DFT results

Within HSE06 hybrid DFT, TiCu$_2$Al$_2$ [I4/mmm, tetragonal] is found to have a calculated band gap of 0.00 eV. Within HSE06 hybrid DFT, MgCd$_2$HgS$_4$ [Pm, monoclinic] is found to have a calculated smallest direct gap of 2.119 eV. AgBr [P42/mnm] was studied in DFT (PBEsol), where its calculated band gap equals 0.93 eV. Experimentally, AgBr (Fm-3m) has a band gap of 2.8 eV. La$_2$AuAl$_7$ [P$\bar{4}$m2, tetragonal] (at the lattice parameters of Sr$_2$AuAl$_7$) was studied in OFR2 (remark: doubtful), where its density of states within about 0.2 eV of the Fermi level equals 0.314 states/eV per atom. IrPdCuGa [F-43m] (at 2.5 GPa) was studied in PET-OMat-S (machine-learned potential), where its volume equals 13.7 Å³ per atom. Within LAK, Li3TaS3Te [R3m] (remark: doubtful: it includes the strain energy of another functional's geometry) is found to have an energy of formation of -1.25 eV per atom. InPdCu$_2$Sn$_8$ [I4/mmm, tetragonal] was studied in r2SCAN meta-GGA, where its density equals 7.383 g/cm³, its mean distance to the nearest neighbour equals 2.838 Å, its lattice constant a equals 6.647 Å, its lattice constant c equals 13.22 Å and its mean distance from the Pd site to its 8 nearest neighbours equals 2.835 Å. Within HSE06 hybrid DFT, InAl$_3$P$_3$As [P3m1, trigonal] (remark: without LO-TO splitting) is found to have a top optical phonon of 460 cm⁻¹. LiYPdSi [F$\bar{4}$3m, cubic] was studied in PBEsol on HSE06 bands with spin–orbit coupling, where its electron mobility at 300 K (mean over directions) equals 87.73 cm²/(V s) and its hole mobility at 300 K (mean over directions) equals 278.2 cm²/(V s). Within r2SCAN+SOC, BaAg$_3$Ga [I4mm, tetragonal] is found to have a density of states within about 0.2 eV of the Fermi level of 0.471 states/eV per atom. VMoSi$_4$ [C2/m, monoclinic] was studied in r2SCAN meta-GGA, where its density of states within about 0.2 eV of the Fermi level equals 0.333 states/eV per atom, its Drude plasma energy (mean over directions) equals 3.655 eV and its resistivity times mean free path, ρλ (mean over directions) equals 16.98 10⁻¹⁶ Ω m². Within DFT (PBEsol), Ca2LaRuO6 [P-1] (on the lattice of Ba2LaRuO6) (remark: doubtful: the cells may differ in a second way, such as a distortion that only some of them made, so their differences needn't come from the stated change; without LO-TO splitting) is found to have a top optical phonon of 616 cm⁻¹. Au (-1.5% (111) biaxial strain) was studied in N12, where its calculated band gap equals 0.00 eV. In experiments on unstrained Au (Fm-3m), the band gap is 0 eV (a metal, no gap). Within MACE-MPA-0 (machine-learned potential), TiPtAg [I4mm] (remark: without LO-TO splitting) is found to have a top optical phonon of 225 cm⁻¹. Within DFT (PBEsol), Pt2NiCuAl2 [R3m] (+4.5% shear strain between [1-100] and [11-20]) (remark: without LO-TO splitting) is found to have a top optical phonon of 330 cm⁻¹. Ga$_5$AlN$_6$ [C222, orthorhombic] was studied in DFT-LDA (remark: doubtful: it includes the strain energy of another functional's geometry), where its energy of formation equals -1.11 eV per atom. Sr$_2$AgAl [Fm$\bar{3}$m, cubic] (at the lattice parameters of Sr$_2$AgZn) was studied in revTPSS, where its density of states within about 0.2 eV of the Fermi level equals 0.784 states/eV per atom and its mean Fermi velocity equals 4.328 10⁵ m/s. Within r2SCAN meta-GGA, Zr$_2$CuAs$_4$ [P$\bar{4}$m2, tetragonal] (-1.5% (001) biaxial strain) is found to have a lattice constant a of 3.709 Å, a lattice constant c of 9.325 Å, a density of 7.064 g/cm³, a mean distance to the nearest neighbour of 2.576 Å, a shortest distance from Cu to its first shell of neighbours of 2.391 Å and a longest distance from Cu to its first shell of neighbours of 2.391 Å. LiNbO3-type ZnSnO$_3$ [R3c, rhombohedral] was studied in r2SCAN+D3(BJ), where its energy of formation equals -1.79 eV per atom. MgZn2O3 [I-4m2] (-2.25% biaxial strain in the (110) plane) was studied in DFT (PBEsol), where its volume equals 11.7 Å³ per atom. BaBi2O4 [C2/m] was studied in r2SCAN meta-GGA, where its volume equals 20.4 Å³ per atom. BaCdO$_2$ [R$\bar{3}$m, rhombohedral] was studied in SevenNet-l3i5 (machine-learned potential), where its lowest optical phonon at the zone centre (negative if imaginary) equals 67.28 cm⁻¹. KNaTiF$_6$ [P312, trigonal] was studied in HSE06 hybrid DFT, where its calculated smallest direct gap equals 7.320 eV. Within evGW0@r2SCAN, GaAsSSe₃ [P1] (with the lattice vectors of InAsSSe₃) is found to have a calculated band gap of 2.26 eV.